Calculated properties

| Formula | Space group | System | Method | Result | expt. |
|---|---|---|---|---|---|
| Mg₃V₂O₈ | Cmce | - | r2SCAN meta-GGA | highest spin moment of any atom 0.000 Bohr magnetons | - |
| NaCrO₂ | C2/m | - | r2SCAN+rVV10 | highest spin moment of any atom 2.821 Bohr magnetons | - |
| LaGa₂ | P6/mmm | - | r2SCAN meta-GGA | enthalpy of formation -0.83 eV per atom | formation enthalpy = -207.6 kJ/mol (298 K, direct synthesis calorimetry) |
| CuRu₂P₂I₂ | F-43m | - | MACE-MPA-0 (machine-learned potential) | cell volume per atom 22.0 Å³ per atom | - |
| TaNb₂N₃ | Cm | -2.4% biaxial strain in the (001) plane | DFT (PBEsol) | N(E) within ~0.2 eV of EF 0.090 states/eV per atom; strain energy per atom 30.20 meV per atom; average in-plane stress (σxx + σyy)/2 (tensile > 0) -19.50 GPa | - |
| InPO₃ | R3m | - | rev-vdW-DF2 | enthalpy of formation -1.67 eV per atom | - |
| ScZr₂Al | Fm-3m | - | PET-OMat-S (machine-learned potential) | enthalpy of formation -0.12 eV per atom | - |
| NaCoO₂ | P-3m1 | - | DFT (PBE) | cell volume per atom 9.9 Å³ per atom | - |
| HfZr2Nb2N5 | I4mm | at 10 GPa | PET-OMAD-S (machine-learned potential) | cell volume per atom 10.8 Å³ per atom | - |
| PbSi₉ | I-4 | +3.6% shear strain between [110] and [001] | DFT (PBE) | electron band mass 0.33 m_e | - |
| CsKTeCl₆ | F-43m | +1% uniaxial strain along [110] | DFT (PBE) | computed Eg (direct) 2.824 eV | - |
| Pd3Ni5Si8 | Cm | +3% uniaxial strain along [001] | DFT (PBE) | length of lattice vector a 10.98 Å; b-axis length 6.542 Å; unit-cell parameter c 8.165 Å; ρ 6.480 g/cm3; nearest-neighbor distance averaged over all atoms 2.342 Å; minimum first-shell coordination distance d_min of Si 2.267 Å | - |